1. B2O3 (space group P32): r²SCAN+rVV10 net moment 0.00 μB per atom
2. LiCl (space group Pm-3m): r²SCAN+rVV10 lowest optical vibration at Γ -139 cm⁻¹, highest vibration at Γ, with the longitudinal shift 342 cm⁻¹
3. fcc PdH: PBE net moment 0.00 μB per atom
4. KYHgTe₃ (space group Cmcm), gap: own, wavelength: 2000, thickness: 500: r²SCAN+rVV10 with independent particles and r²SCAN+rVV10's gap, at 2000 nm refractive index at 2000 nm, if that lies below the direct gap 2.90, birefringence at 2000 nm, if that lies below the direct gap 0.229
5. RbGeCl₃ (space group P2₁/m): HSE06 theoretical band gap 4.62 eV [expt.: optical gap 3.9 eV (powder, UV-visible absorption edge)]
6. alpha-K₂ZnBr₄: evGW0 theoretical band gap 6.78 eV
7. MgGe₂O₄ (space group P2/m): r2SCAN density 4.29 g/cm³, energy above competing phases 86 meV/atom, cohesive energy 4.96 eV/atom
8. ThTi₂O₆ (space group C2/m): r2SCAN density 6.07 g/cm³, energy above competing phases 0 meV/atom, cohesive energy 7.21 eV/atom [expt.: density 6.13 g/cm³ (synthetic, calcined hydroxides, X-ray diffraction)]
9. KMgBr₃ (space group Cmcm): r²SCAN+rVV10 energy of formation -1.82 eV per atom
10. NaInO2 (space group R-3m): r2SCAN density-of-states mass of the electrons 0.304 mₑ, electron mass in the lightest direction 0.286 mₑ, electron mass in the heaviest direction 0.36 mₑ, electrons' distance to the next band at their edge 3.98 eV, density-of-states mass of the holes 11.237 mₑ, hole mass in the lightest direction 2.096 mₑ
11. ordered Ga₀.₁₂₅Al₀.₈₇₅ (space group Fm3̄m): r2SCAN energy of formation 0.04 eV per atom
12. ordered SnSe₀.₅S₀.₅ (space group Pmc2₁): rev-vdW-DF2 volume 26.1 Å³ per atom